DFT results

Compound	Symmetry	Case	Theory	Calculated band gap [eV]	measured
SnCdSeTe	#166	-	HSE06	0.00	-
Sr2Hf3O8	C2/m	-	GW (G0W0 from HSE06)	6.61	-
Sr2Fe2OSe2F2	I4/mmm	at 8 GPa	PBEsol	0.00	-
Be3ZnSeTe3	R3m	-	HSE06	2.29	-
PbV2O6	C2/m	-	PBEsol	1.93	PbV2O6 (Pnma): band gap 2.6 eV
Al₂GaN₂P	#8	(100) plane strained biaxially by +2.4%, remaining dimensions unchanged	HSE06	1.23	-
SnNiF₆	#148	-	HSE06	5.37	-
1T-HfS2	P-3m1	+4.5% shear strain between [1-100] and [11-20]	LDA	0.86	unstrained HfS2 (P-3m1): band gap 1.96 eV (indirect)
RuPtO4	Cmmm	+2.4% biaxial strain in the (001) plane, other dimensions held	r²SCAN+SOC	0.00	-
orthorhombic SiS2	Ibam	-2.25% uniaxial strain along [010]	optB88-vdW	2.40	-
TiAg₃LiS₄	#215	-	PBEsol+U	1.47	-
ScLaSe₂O₂	#41	-	HSE06	1.16	-